DFT results

A nanosheet of hafnium(IV) sulfide was studied in DFT-PBEsol (remark: without LO-TO splitting), where its top zone-centre optical mode equals 324 cm⁻¹.
Within DFT-PBE, Ge₃Si₂C [P3m1] is found to have a cell parameter a of 3.753 Å, a cell length c of 9.288 Å, a D_calc of 4.193 g/cm3, a mean distance to the closest neighbouring atom of 2.215 Å, a shortest Ge–X distance (X in the first shell) of 2.007 Å and a maximum distance from Ge to its first-shell neighbors of 2.444 Å.
Within DFT-PBEsol, LiPtGa₂ [Fm-3m] is found to have an E_f of -0.6 eV/atom.
chromous fluoride [P2₁/c] (+1.5% uniaxial strain along [100]) was studied in DFT-r2SCAN, where its maximum site-projected spin moment equals 3.769 μB, its ΔE vs. the undeformed cell equals 0.349 meV/atom and its stress along the uniaxial loading direction (positive for tension) equals 0.810 GPa. When CrF2 (P21/c) is measured, the ordered moment is 3.6 μB (for Cr, give or take 0.2, at 1.9 K, by neutron diffraction, on a powder).
Within PET-OMAD-S (machine-learned potential), Nb₃AsP₂ [C2] (+1.6% biaxial strain in the (001) plane, other dimensions held) is found to have a ΔE vs. the undeformed cell of 10.18 meV/atom and an average of the two in-plane principal stresses (tension taken as positive) of 6.079 GPa.
Within SCAN, InAlPSb [R3m] is found to have a density of states within about 0.2 eV of the Fermi energy of 0.038 states/eV per atom.
Within LAK, CsHSO4 [P21/c] (remark: doubtful: it includes the strain energy of another functional's geometry) is found to have an E_f of -1.7 eV/atom. In the lab, CsHSO4 (P21/c) shows a formation enthalpy of -1158.1 kJ/mol (298 K).
Within r2SCAN+D3(BJ)-ATM, HfTi₂VO₈ [Pm] is found to have a computed band gap Eg of 0.8 eV.
Within DFT-r2SCAN, Mg3Hg3As2P [P-6] (remark: doubtful) is found to have a density of states within about 0.2 eV of the Fermi energy of 0.251 states/eV per atom.
cobalt gallate [Fd-3m] was studied in rSCAN, where its maximum site-projected spin moment equals 2.556 μB.
NbSnS₂Se₂ [P2/m] (-1.6% biaxial strain in the (100) plane) was studied in PBE+D3(BJ), where its cell parameter a equals 5.848 Å, its cell length b equals 3.523 Å, its cell length c equals 6.430 Å, its D_calc equals 5.436 g/cm3, its mean distance to the closest neighbouring atom equals 2.527 Å and its shortest Sn–X distance (X in the first shell) equals 2.592 Å.
Within PET-OMat-S+D3(BJ) (machine-learned potential), Bi3SbSe3Te3 [R3m] is found to have a cell volume per atom of 31 Å³/atom.
Within DFT-PBEsol, AgCuNiSn [F-43m] is found to have a density of states within about 0.2 eV of the Fermi energy of 0.402 states/eV per atom and an average vF of 8.218 10⁵ m/s.
HfNbCN [P4/mmm] (on the lattice of TiNbCN) was studied in DFT-PBEsol, where its density of states within about 0.2 eV of the Fermi energy equals 0.301 states/eV per atom, its average vF equals 9.014 10⁵ m/s, its VRH shear modulus G equals 253.1 GPa, its E_VRH equals 637.4 GPa, its stiffness matrix element C11 equals 743.8 GPa and its stiffness matrix element C12 equals 422.6 GPa.
CoAu₂AgSn₄ [P2/m] was studied in vdW-DF-C09, where its magnetic moment per atom equals 0.0 μ_B/atom.
Within DFT-PBE, CsCl-type ScCu is found to have a cell volume per atom of 17 Å³/atom. Measurements on it find a volume of 17.26 Å³/atom (diffraction).